DFT results

formula  space group  system  theory  remark  result  experiment
zinc-blende GaAs  F-43m  +1% biaxial strain in the (001) plane  bond-order (force field)  -  volume 23.0 Å³ per atom  unstrained GaAs (F-43m): volume 22.59 Å³/atom (diffraction)
A15 V3As  -  (110) biaxial strain, ε = +1%  DFT-r2SCAN  -  lowest optical phonon at the zone centre (negative if imaginary) 149.0 cm⁻¹  -
Mg3Al2N4  C2/c  +1.5% uniaxial strain along [001]  DFT-PBE  -  lattice constant a 9.998 Å; lattice constant b 7.222 Å; lattice constant c 5.573 Å; density 3.019 g/cm³; mean distance to the nearest neighbour 1.993 Å; shortest distance from Al to its first shell of neighbours 1.886 Å  unstrained Mg3Al2N4 (hexagonal): density 3.05 g/cm³
AgBiAsI  R3m  -  r2SCAN+D4  -  mean electron effective mass 0.25 electron masses  -
rock-salt NaCl  Fm-3m  -  DFT-PBE  -  static dielectric constant 6.5  static permittivity 5.9 (rocksalt, at 1 kHz)
rhombohedral Mg2Zn3S5  R3m, no. 160  -  DFT-PBE  -  volume 21.3 Å³ per atom  -
rhombohedral CaZrPd4Bi2  R-3m, no. 166  -  DFT-PBEsol  -  formation energy -0.60 eV per atom  -
MoSiC2  P3m1  -  DFT-PBEsol  -  formation energy 0.28 eV per atom  -
InGaO3  R3c  -  DFT-PBEsol  -  lattice constant a 5.267 Å; lattice constant c 13.81 Å; density 6.982 g/cm³; mean distance to the nearest neighbour 1.980 Å; shortest distance from In to its first shell of neighbours 2.117 Å; longest distance from In to its first shell of neighbours 2.252 Å  -
trigonal Co10BGe6  P-31m, no. 162  -  DFT-PBE  -  formation energy -0.13 eV per atom  -
KLiTa2O6  Pmm2  -  DFT-PBE  without LO-TO splitting  highest zone-center phonon frequency 833 cm⁻¹  -
cubic Ti4Co7Ge6  Im-3m, no. 229  3 GPa  PET-OMat-S (machine-learned potential)  -  volume 13.0 Å³ per atom  -
tetragonal LuFe2B2C  I4/mmm, no. 139  -  MS2  -  net magnetic moment 0.52 μB per atom  -
Pb3C2Ge  Pm  -  PET-OMat-S (machine-learned potential)  -  lowest optical phonon at the zone centre (negative if imaginary) 30.98 cm⁻¹  -
monoclinic MgCrVO5  C2/c, no. 15  -  PBE+U  -  lattice constant a 6.401 Å; lattice constant b 8.722 Å; lattice constant c 7.100 Å; β of the conventional cell 113.4 °  -
CaSO4  F-43m  +0.5% uniaxial strain along [001]  DFT-PBEsol  -  density 1.494 g/cm³; mean distance to the nearest neighbour 1.595 Å; shortest distance from S to its first shell of neighbours 1.477 Å; longest distance from S to its first shell of neighbours 1.477 Å; mean transverse strain -0.236 %  unstrained CaSO4 (anhydrite, Cmcm): density 2.98 g/cm³ (specific gravity)
HfSi  Cmmm  -  DFT-r2SCAN  -  lowest optical phonon at the zone centre (negative if imaginary) 92.55 cm⁻¹  -
rhombohedral Co4GeSi3  R3, no. 146  -  SCAN  doubtful: it includes the strain energy of another functional's geometry  formation energy -0.45 eV per atom  -
bcc Fe  -  (111) biaxial strain, ε = +1.5%  DFT-PBEsol  -  density of states within about 0.2 eV of the Fermi level 0.948 states/eV per atom; mean Fermi velocity 4.076 10⁵ m/s; spin polarisation near the Fermi level 44.83 %; largest spin moment on one atom 2.122 μB; mean in-plane stress, positive in tension 6.024 GPa  unstrained Fe (Im-3m): ordered moment 2.2 μB (for Fe, by neutron scattering)
AcN  P63mc  +0.75% biaxial strain in the (0001) plane  PET-OMat-S (machine-learned potential)  without LO-TO splitting  highest zone-center phonon frequency 387 cm⁻¹  -
trigonal CuCdInO3  P3m1, no. 156  -  DFT-PBEsol  -  volume 12.2 Å³ per atom  -
orthorhombic ScTaO4  Cmc21, no. 36  -  SevenNet-l3i5 (machine-learned potential)  -  volume 13.1 Å³ per atom  -
rhombohedral AgBiPI  R3m, no. 160  -  DFT-r2SCAN  -  lowest optical phonon at the zone centre (negative if imaginary) 41.42 cm⁻¹  -
cubic TaMoCo4  F-43m, no. 216  -  WC  -  density of states within about 0.2 eV of the Fermi level 1.720 states/eV per atom  -